Calculated properties

Bi3SbS3Te3 (Pm) by PBE+D3 (remark: doubtful: it includes the strain energy of another functional's geometry) => ΔEf -0.30 eV/atom
cubic RuSe2 by DFT (LDA) (remark: doubtful: it includes the strain energy of another functional's geometry) => ΔEf -0.50 eV/atom; vs expt.: formation enthalpy -170.55 kJ/mol
GaIn2PAs2 (P3m1) by DFT-PBE => ΔEf -0.26 eV/atom
α-quartz GeO2 (P3121) by DFT-PBE => ΔEf -1.56 eV/atom; vs expt.: formation enthalpy -554.6 kJ/mol (at 298 K, by fluorine reaction calorimetry)